First-principles data

## IrCo3Si4 (Pm, #6)
PET-OMat-S (machine-learned potential) results
remark: without LO-TO splitting
ω_max(Γ): 457 cm-1

## K4ZnP2 (R-3m, #166), -0.5% biaxial strain in the (0001) plane
DFT (PBEsol) results
remark: without LO-TO splitting
ω_max(Γ): 414 cm-1
experiment: unstrained K4ZnP2 (R-3m): highest zone-centre phonon = 415 cm⁻¹ (powder, far-infrared absorption)

## MgZn5S3Se3 (P3m1)
DFT (PBE) results
mean atomic volume: 22 Å^3/atom

## SnC (P63mc), -0.8% uniaxial strain along [1-100]
PET-MAD-S 1.6 (machine-learned potential) results
strain energy per atom: 0.720 meV per atom
uniaxial stress (tension positive): -1.802 GPa

## PdNi (P-6m2)
EAM (force field) results
mean atomic volume: 13 Å^3/atom

## V2MoCo9 (R3m)
DFT (PBE) results
net magnetization: 0.0 μB/atom

## L12 LuAl3, +1% biaxial strain in the (001) plane
DFT (PBEsol) results
electronic DOS in a window of about ±0.2 eV centered on the Fermi energy: 0.350 states/eV per atom
strain energy per atom: 1.824 meV per atom
average in-plane stress (σxx + σyy)/2 (tensile > 0): 1.749 GPa

## SnCuO2 (Pm, #6), at 1.5 GPa
rev-vdW-DF2 results
mean atomic volume: 14 Å^3/atom